Task: estimate the DFT-r2SCAN result for Na₃Sn in I4/mmm, No. 139.
Answer: crystallographic density Dx 2.82 g/cm³, decomposition energy (negative if stable) 36 meV atom⁻¹, cohesive energy of the solid 1.81 eV per atom and DOS at the Fermi level 0.33 per eV per atom

Task: estimate the DFT-HSE06 result for Na₃Mg₂SbO₆ in C2/m, No. 12.
Answer: computed minimum vertical gap between the valence and conduction bands 5.34 eV, crystallographic density Dx 4.22 g/cm³ and decomposition energy (negative if stable) -36 meV atom⁻¹

Q: What does r2SCAN+rVV10, against HSE06's band edges give for a substitutional As impurity at the Se site in SrNd₂Se₄ in I-42d, No. 122 (remark: 4f levels left out)?
A: The energy separation between the deepest defect level and the nearest band edge is 0.98 eV, the depth of the donor charge transition level from the CBM is 1.54 eV and the acceptor transition level of the dopant relative to the valence-band maximum is 0.98 eV.

Q: What does DFT-r2SCAN give for Ca₄N₂HBr in R-3m, No. 166?
A: The K0 is 58 GPa.

Q: What does r2SCAN+rVV10 give for Rb₂Hg₃Te₄ in Pbcn, No. 60?
A: The K0 is 20 GPa.

Q: What does r2SCAN+rVV10 give for Ba2IrO5 in Pnma?
A: The maximum atomic magnetic moment μ_max is 1.01 Bohr magnetons, the saturation magnetisation μ_0M_s is 0.00 T and the energy of the lowest non-ferromagnetic order relative to the ferromagnetic state is -66 meV per magnetic atom.

Task: estimate the DFT-r2SCAN result for a (110) slab of ZrNbN in P4/nmm, No. 129.
Answer: surface energy γ 1.90 J m⁻²

Task: estimate the DFT-PBEsol result for Co₃Al₂B₂ in Cmmm, No. 65.
Answer: modulus of elasticity in shear 100 GPa and modulus of elasticity 257 GPa

Q: What does r2SCAN0 give for Ca₇Mg₂₄InO₃₂ in Fmmm, No. 69?
A: The crystallographic density Dx is 3.74 g/cm³ and the decomposition energy (negative if stable) is 141 meV atom⁻¹.

Task: estimate the DFT-r2SCAN result for Ag₄SnSe₅ in I4/m, No. 87.
Answer: crystallographic density Dx 7.20 g/cm³, decomposition energy (negative if stable) 32 meV atom⁻¹, cohesive energy of the solid 2.93 eV per atom and DOS at the Fermi level 0.31 per eV per atom

Task: estimate the r2SCANh result for Zn32O16SeS15 in I-4.
Answer: magnetization M 0.00 Bohr magnetons per atom

Q: What does DFT-r2SCAN give for Sc₃CuAl₃Ge₂ in P-62m, No. 189?
A: The enthalpy of formation is -0.68 eV per atom.

Task: estimate the r2SCAN+rVV10 result for thorium digermanide in Cmmm, No. 65.
Answer: enthalpy of formation -0.69 eV per atom

Q: What does DFT-r2SCAN give for Sr3(BO3)2 in Pnnm?
A: The modulus of elasticity in shear is 34 GPa and the modulus of elasticity is 91 GPa.

Task: estimate the r2SCANh result for InGa₁₆Al₁₅As₃₂ in I-42m, No. 121.
Answer: computed energy gap 1.93 eV

In the lab, InP (F-43m) shows a band gap of 1.35 eV (300 K).
Q: What does DD-RSH-CAM with spin-orbit coupling give for zinc-blende InP in F-43m?
A: The computed energy gap is 1.35 eV.

Task: estimate the DFT (LDA) result for the (11-22) surface of ZrTi2 in P6/mmm.
Answer: surface energy γ 2.12 J m⁻²

Q: What does r2SCAN+rVV10 give for the (102) surface of MgIn2GeN4 in I-42m?
A: The surface energy γ is 1.93 J m⁻².

Task: estimate the r2SCAN+rVV10 result for LuAl₃C₃ in P6₃/mmc, No. 194.
Answer: modulus of elasticity in shear 154 GPa and modulus of elasticity 357 GPa

In experiments on ScPt3 (Pm-3m), the volume is 15.50 Å³/atom (diffraction).
Task: estimate the r2SCAN+rVV10 result for L12 ScPt₃.
Answer: V/N 15.6 Å³ per atom

Q: What does G0W0@r2SCAN (with r2SCAN's spin-orbit coupling added) give for AgCd₂AlTe₄ in I-42m, No. 121?
A: The computed smallest direct gap from G0W0 with spin-orbit coupling is 1.80 eV and the computed G₀W₀+SOC gap difference Eg(direct) − Eg(fundamental) is 0.00 eV.

Q: What does DFT-r2SCAN give for scandium carbodiimide in R-3c, No. 167?
A: The computed energy gap is 3.69 eV.

Measurements on W2B (I4/mcm) find a formation enthalpy of -66.9 kJ/mol, or -0.231 eV/atom (tetragonal, 298 K).
Task: estimate the DFT-PBEsol result for tungsten hemiboride in I4/mcm, No. 140.
Answer: enthalpy of formation -0.30 eV per atom

Task: estimate the derived from HSE06, and from the study of doping limits (r2SCAN+rVV10, against HSE06's band edges) result for Cd4BeTe5 in I-4.
Answer: energy difference between the n-type and p-type doping limits 2.15 eV